Formula & Space group & System & Functional & Remark & Result & experiment \\
\hline
wurtzite GaAs & P6$_3$mc & -2.4% uniaxial strain along [1-100] & HSE06@PBE & - & theoretical smallest direct gap 1.050 eV & unstrained GaAs (cubic, F-43m): band gap = 1.4 eV (298 K) \\
CaVS$_3$ & P4mm & spins alternating (110) planes & PBE & - & density 2.710 g/cm³; mean distance to the nearest neighbour 2.354 Å & - \\
GeSiO$_4$ & Cmmm & - & HSE06@PBE & - & theoretical band gap 4.6 eV & - \\
B2 CoAl & Pm-3m & - & PBE & - & lattice constant a 2.851 Å; density 6.157 g/cm³; mean distance to the nearest neighbour 2.469 Å; shortest distance from Co to its first shell of neighbours 2.469 Å; longest distance from Co to its first shell of neighbours 2.469 Å & a = 2.88 Å (β, B2, CsCl type, phase in Co-Al-W alloys), density = 6.04 g/cm³ \\
Mg$_2$CdHgTe$_4$ & Cm & +0.75% biaxial strain in the (001) plane & PBEsol & - & volume 34 Å³ per atom & - \\
SrSn$_2$As$_2$ & R-3m & +1.6% biaxial strain in the (0001) plane & HSE06+D3(BJ) & doubtful: the step to a band edge, which was taken from another method's bands, may not hold here & theoretical band gap 0.0 eV & - \\
TaWMo$_2$S$_8$ & Pmm2 & -1.6% uniaxial strain along [001] & LDA & - & density of states within about 0.4 eV of the Fermi level 0.228 states/eV per atom & - \\
h-BN & P63/mmc & +3% uniaxial strain along [0001] & optB88-vdW & - & energy relative to the unstrained cell 1.163 meV/atom; uniaxial stress, positive in tension 1.228 GPa & - \\
zinc-blende CdSe & - & +1% uniaxial strain along [110] & PBE & - & energy relative to the unstrained cell 0.386 meV/atom; uniaxial stress, positive in tension 0.414 GPa & - \\
wurtzite CdS & - & +1.6% biaxial strain in the (0001) plane & LDA & - & energy relative to the unstrained cell 3.602 meV/atom; mean in-plane stress, positive in tension 1.625 GPa & - \\
La2CoZrO6 & Fm-3m & - & r²SCAN+rVV10 & not the ground state & density of states within about 0.2 eV of the Fermi level 0.487 states/eV per atom; spin polarisation near the Fermi level -99.99 %; largest spin moment on one atom 2.587 μB & - \\
GeSnO$_3$ & Amm2 & - & RPBE & - & theoretical smallest direct gap 2.205 eV & - \\
SiGe & Imm2 & -0.5% biaxial strain in the (010) plane & PBEsol & - & energy relative to the unstrained cell 0.670 meV/atom; mean in-plane stress, positive in tension -0.936 GPa & - \\
half-Heusler HfNiSi & - & - & SevenNet-l3i5 (machine-learned potential) & - & energy of formation -0.8 eV per atom & - \\
VTa$_2$NbO$_8$ & Cmmm & -3% biaxial strain in the (010) plane & PBEsol & - & longest distance from Ta to its first shell of neighbours 2.061 Å; strain normal to the (010) plane 1.408 % & - \\
orthorhombic ZnSnN$_2$ & Pna2$_1$ & - & PBEsol & - & density 6.566 g/cm³; mean distance to the nearest neighbour 2.044 Å; lattice constant a 5.837 Å; lattice constant b 6.719 Å; lattice constant c 5.471 Å; mean distance from the Sn site to its 4 nearest neighbours 2.071 Å & ZnSnN2 (Pna21): a = 5.954 Å (film, synchrotron XRD, on the paper's own axes) \\